DFT results

## cubic elpasolite YKCs2F6
HSE06 results
volume: 21.6 Å³/atom
observed: volume 21.06 Å³/atom (diffraction)

## C3H3N3Cl4 (space group C2)
PET-MAD, harmonic (on a structure that the potential relaxed and DFT didn't) results
lowest optical phonon at Γ (negative if imaginary) by a learned potential: 55 cm⁻¹
highest phonon at Γ without the LO shift by a learned potential: 3173 cm⁻¹
lowest phonon among the waves that double the cell (negative if imaginary) by a learned potential: 25 cm⁻¹
most imaginary phonon (negative, or 0 if there is none) by a learned potential: 0 cm⁻¹
top of the phonon spectrum by a learned potential: 3174 cm⁻¹
mean phonon frequency by a learned potential: 801 cm⁻¹

## As3S6I (space group P1)
r2SCAN+D4 results
energy of formation: -0.06 eV/atom

## AgSc2Se4 (space group Fd-3m)
r2SCAN+rVV10 results
volume: 24.6 Å³/atom

## Al2BaGe2 (space group I4/mmm), (001) face, another termination
PBE results
surface energy: 0.77 J/m2

## KLi2P (space group Pmmn)
G0W0 with the Wannier-Mott model (from r2SCAN) results
remark: with the Wannier-Mott model standing in for that equation
calculated optical gap by G0W0 and the Bethe-Salpeter equation: 2.10 eV

## AuRb3Te2 (space group R-3c)
PBE results
density: 4.11 g/cm³
energy above competing phases: -42 meV/atom
cohesive energy: 2.59 eV/atom

## AuIrCa2 (space group Fm-3m)
PBE results
density: 8.94 g/cm³
energy above competing phases: 175 meV/atom
cohesive energy: 4.01 eV/atom
states at Fermi level: 0.15 per eV per atom

## NaVF6 (space group R-3)
r2SCAN+U results
net moment: 0.00 μB/atom

## SnNi2Mn2As (space group I-42d)
r²SCAN results
largest atomic moment: 3.72 μB
magnetisation: 0.92 T
size of the spin polarisation at Fermi level: 32 %
lead of parallel spins over the best other order: 159 meV per magnetic atom

## CrNa3O7 (space group Cmm2)
PBE results
largest atomic moment: 0.27 μB
magnetisation: 0.00 T
lead of parallel spins over the best other order: 0.0 meV per magnetic atom

## D019 Rh3Mo (space group P6_3/mmc)
r²SCAN results
density: 12.00 g/cm³
cohesive energy: 5.75 eV/atom
states at Fermi level: 0.84 per eV per atom

## GaMn2AgS4 (space group Pmn2_1)
r²SCAN results
largest atomic moment: 4.14 μB
magnetisation: 0.00 T
lead of parallel spins over the best other order: -98 meV per magnetic atom

## HgCa3 (space group Pnma)
PBE results
volume: 35.6 Å³/atom

## TlAuBa2 (space group Cmcm)
r²SCAN results
Bader charge of Au: -1.05 e

## Rb2SiSeS2 (space group C2/m)
r2SCAN+rVV10 results
energy of formation: -1.27 eV/atom

## Co3FeMn2Si3 (space group Amm2)
r²SCAN results
calculated band gap: 0.00 eV

## Mo2ScCsO8 (space group P-3m1)
HSE06 results
energy of formation: -2.46 eV/atom

## Sn2O3 (space group C2/m)
PBE results
net moment: 0.00 μB/atom

## MgNiSi (space group Cmcm), no spin
r²SCAN results
volume: 13.3 Å³/atom

## Sillén-type BaBiO2Br (space group Cmcm)
HSE06 results
calculated band gap: 4.23 eV

## Tc2Mg3H15 (space group R3)
r²SCAN results
net moment: 0.00 μB/atom

## Ge3O4F4 (space group Cm)
r2SCAN+rVV10 results
volume: 11.7 Å³/atom

## PdAgNaF6 (space group P312)
r2SCAN+rVV10 results
volume: 14.2 Å³/atom

## NaLiCl2 (space group Pna21)
r²SCAN results
net moment: 0.00 μB/atom

## Pb6MgGe7O21 (space group R-3)
r2SCAN+rVV10 results
net moment: 0.00 μB/atom

## Mn4KAsSe3 (space group Pmc2_1)
r²SCAN results
density: 4.08 g/cm³
cohesive energy: 3.53 eV/atom

## BiCu2BS4 (space group I-42m)
r²SCAN results
net moment: 0.00 μB/atom

## InY2NaS4 (space group P2/m)
HSEsol results
calculated least direct gap: 1.52 eV
density: 3.86 g/cm³
energy above competing phases: 62 meV/atom

## TlCrF3 (space group I4/mcm)
r2SCANh results
volume: 15.3 Å³/atom

## Bi2O2S (space group Pnnm)
r²SCAN results
net moment: 0.00 μB/atom

## IrTiP (space group Pnma), nonmagnetic calculation
r²SCAN results
energy of formation: -1.13 eV/atom